Compound	Space group	Case	observed	Method	Remark	Result
C₁₂Hf	Fm-3m	using the HfB₁₂ cell parameters	-	GGA-PBEsol	-	589 nm reflectivity 67.25 %; refractive index at 589 nm 2.823; k (589 nm) 4.457; refractive index at 193 nm 1.674; k (193 nm) 2.099
Hf₂N₂Se	P6₃/mmc	-	-	HSE12	-	calculated band gap 1.7 eV
zinc aluminate	Cmcm	-	-	rMGGAC	-	electron effective mass 0.35 m_0
Ag₃F₇Hf	Cm	uniaxial [100] strain of -2.4%	-	r²SCAN	doubtful	orientationally averaged effective hole mass (harmonic average) 7.827 m_0
CdRhH6	R-3	-	-	SevenNet-0 (machine-learned potential)	doubtful: it relaxed to a cell whose proportions differ from the given one's by over 8%; without LO-TO splitting	top zone-centre optical mode 1676 cm-1
BiCa₂O₆Sb	R-3	-	-	WC	-	electron effective mass 0.59 m_0
Ag₅AlPd	P1	-	-	r²SCAN	-	calculated band gap 0.0 eV
palladium(II) selenide	P6₃/mmc	-	PdSe (P42/mbc): volume = 19.50 Å³/atom (153 K, diffraction)	vdW-DF2	-	V/N 21 Å^3/atom
HfRu₅Si₄	P4/mmm	-	-	r²SCAN+SOC	-	calculated band gap 0.0 eV
InGaB2N4	I-42m	-	-	TASK	-	calculated band gap 2.9 eV
C2H2N2S	Pnma	-	-	r²SCAN+rVV10	-	electron effective mass 1.75 m_0
double perovskite Ba₂MgO₆U	-	(111) in-plane biaxial strain of +3%	-	GGA-PBEsol	-	low-frequency dielectric constant 29
InGa7Te2Se6	P3m1	+2.4% biaxial strain in the (0001) plane	-	HSE06+D3	doubtful: the cell may not be fully relaxed	V/N 28 Å^3/atom
metacinnabar (mercury sulfide)	-	-	-	r²SCAN	doubtful: it includes the strain energy of another functional's geometry	ΔE (vs. P3221 phase) 44.57 meV atom⁻¹
MoRb₄S₄	P-43m	[110], [001] shear strain component = +2.4%	-	r²SCAN	doubtful	electron effective mass 1.28 m_0
BaFeSO6	P312	-	-	PET-OMat-S+D3(BJ) (machine-learned potential)	-	lowest ω_opt(Γ) (< 0 if imaginary) 96.25 cm-1
F₆GeK₂Mn	R-3	(0001) in-plane biaxial strain of +2%	-	mBJ	-	magnetization M 0.5 Bohr magnetons per atom
Al₂La₃O₉Ti	P-3m1	-	-	MACE-MPA-0 (machine-learned potential)	-	V/N 11 Å^3/atom
cubic calcium fluoride	-	-	-	GGA-PBEsol	-	orientationally averaged effective hole mass (harmonic average) 2.045 m_0
C₆H₄F₈N₂O₆	P-1	under 2 GPa	-	HSE06+D3	-	calculated E_g (direct) 6.307 eV
Fe₃Mn₃Pt₂	R-3m	-	-	MACE-MPA-0 (machine-learned potential)	not the ground state	enthalpy of formation -0.1 eV atom⁻¹
S₂Se₄TaTi₂	Cm	using the TaSn₂S₂Se₄ cell parameters	-	PBEsol+SOC	-	N(E) within ~0.2 eV of E_F 0.695 states/eV per atom; maximum local spin moment 0.350 μB; largest magnitude of the atomic orbital moment μ_L 0.042 μB
Ni7PtAl4	Pm	-	-	r²SCAN	-	N(E) within ~0.4 eV of E_F 0.576 states/eV per atom
MoO₁₂W₃	Pmmm	-	-	GGA-PBEsol	-	calculated band gap 0.3 eV